DFT results

As2KMn2 [I4/mmm] was studied in r2SCAN meta-GGA (remark: doubtful), where its near-Fermi-level density of states (DOS, window half-width ≈ 0.4 eV) equals 0.505 states/eV per atom.
The (100) surface of BaCO3 [C2/m] (13.5 Å film) was studied in DFT (PBEsol), where its EA equals 1.41 eV.
the (100) Cd2SSe surface [Pmn2_1] (4.2 Å film) was studied in r2SCAN meta-GGA, where its γ_surf equals 0.34 J/m^2.
Within DFT (PBEsol), the (11-20) GaN4ScY2 surface [R3m] (8.2 Å film) is found to have a mean nearest-neighbor separation of 2.131 Å, an extent of the slab's atomic coordinates along the surface normal of 6.969 Å and a minimum distance between any two atoms of 1.925 Å.
A sheet of HfSSe [C2/m] (1 layer) was studied in r2SCAN+D3(BJ), where its conduction-band effective mass equals 0.36 mₑ.
A neutral O interstitial in Pb3S2Se [P-3m1] (36-atom cell) was studied in HSE06 hybrid DFT, where its calculated maximum gap around the Fermi energy equals 0.676 eV and its calculated energy separation between the highest filled and lowest empty states equals 0.676 eV.
A film, in (001) orientation, of BiLa (about 10 Å thick, with Ga for the outermost La) was studied in PW91, where its E_vac − EF equals 4.70 eV.
The (11-20) surface of AgInSn [P3m1] (6.9 Å film) was studied in r2SCAN meta-GGA, where its E_vac − EF equals 4.11 eV.
the (101) β-BaP2Zn2 surface (11.4 Å film) was studied in DFT (PBEsol), where its ionization potential equals 4.60 eV. Experiment gives BaP2Zn2 (I4/mmm) an ionisation energy of 4.9 eV (powder, photoelectron yield spectroscopy).
ZrS2 [P21/c] was studied in DFT (PBE) (remark: doubtful: it includes the strain energy of another functional's geometry), where its formation energy per atom equals -1.48 eV per atom. In experiments on ZrS2 (P-3m1), the formation enthalpy is -1.956 eV/atom (298 K).
AgCuI2 [P3m1] was studied in HSE06 hybrid DFT, where its calculated band gap Eg equals 2.50 eV.
Within PBE0@PBE, the (010) surface of HfSnO4 [P21/m] (5.2 Å film) is found to have an ionization potential of 7.79 eV.
Within DFT-LDA, a neutral vacant Ge site (Va_Ge) (next to 2 Ge and 2 Si) in Ge7Si5 [P1] (36-atom cell, Ge-rich) (remark: doubtful: it includes the strain energy of another functional's geometry) is found to have a formation enthalpy of 3.25 eV.
O4ScTa [Cmmm] was studied in DFT (PBEsol), where its calculated band gap Eg equals 2.54 eV.
Within DFT (PBE), Y2ScAlN4 [R-3m] is found to have a formation energy per atom of -1.50 eV per atom.
A two-dimensional structure of Ga6SSe2Te3 was studied in PBE+D4 (remark: doubtful), where its EA equals 4.08 eV.
CdI2-type HfSe2 was studied in HSE06 hybrid DFT, where its calculated smallest valence-to-conduction band gap at the same k-point equals 2.151 eV. As measured, it has a smallest direct gap of 2.02 eV (1T, reflectivity).
The (110) surface of In2NP [Pmc21] (6.6 Å film) was studied in DFT (PBEsol), where its ionization potential equals 5.33 eV.
A neutral vacant Al site (Va_Al) (next to 8 Al, 2 Nb and 2 Ta) in Al6NbTa [C2/m] (24-atom cell) was studied in DFT (PBEsol), where its near-Fermi-level density of states (DOS, window half-width ≈ 0.4 eV) equals 0.357 states/eV per atom.
Within PW91, a sheet of Hf2SnS6 [C2/m] (2 layers) is found to have an EA of 5.66 eV.
Within r2SCAN meta-GGA, Cd substituting for Tl in Li3TlTe3 [Pm-3m] (1 in 4) (remark: doubtful) is found to have an energy of substitution of -0.24 eV.
Within r2SCAN+rVV10, a two-dimensional structure of CrP2Se8V [C2] (2 layers) is found to have a cleavage energy Ecl of 0.29 J/m^2.
Within PET-OMAD-S (machine-learned potential), the (010) Bi3SbSeTe5 surface [Cm] (4.3 Å film) is found to have a γ_surf of 0.28 J/m^2.
A Sn-on-Hf substitution (Sn_Hf) in HfN3Ti2 [P-3m1] (1 in 4) was studied in DFT (PBE), where its a-axis lattice constant equals 3.112 Å, its lattice constant c equals 7.530 Å, its average distance from the impurity site to the 6 nearest atoms equals 2.236 Å and its lattice volume change on a per-atom basis equals 1.758 %.
the (100) HfO4Zr surface [I-4m2] (8.0 Å film) was studied in MACE-MPA-0 (machine-learned potential), where its γ_surf equals 0.84 J/m^2.
The (110) surface of RuIr [P4/mmm] (5.7 Å film) was studied in DFT-LDA (remark: doubtful: it includes the strain energy of another functional's geometry), where its γ_surf equals 3.92 J/m^2.
Within DFT (PBEsol), a neutral Sn-on-Ge antisite (next to 1 Ge and 3 Sn) in SnGe3 [P63mc] (32-atom cell, Ge-rich) is found to have a formation enthalpy of 0.19 eV.
Within PET-OMat-S+D3(BJ) (machine-learned potential), a two-dimensional structure of GaSe [P-6m2] (1 layer) is found to have a cleavage energy Ecl of 0.30 J/m^2.
A sheet of SnNbVS6 [Cm] (1 layer) was studied in PBE+D3(BJ), where its formation energy per atom equals -0.73 eV per atom.
Au3S2TaTe2 [Cmm2] (under -0.8% of biaxial strain in the (010) plane (on the ordered crystal's own axes)) was studied in PBE0, where its calculated maximum gap around the Fermi energy equals 2.416 eV and its calculated energy separation between the highest filled and lowest empty states equals 2.416 eV.
A film, in (100) orientation, of BaClH (about 9 Å thick) was studied in r2SCAN meta-GGA, where its ionization potential equals 5.02 eV.
A neutral vacant C site (Va_C) (next to 3 Si and 1 Ta) in C2SiTa [R3m] (28-atom cell) was studied in DFT (PBE), where its near-Fermi-level density of states (DOS, window half-width ≈ 0.4 eV) equals 0.342 states/eV per atom.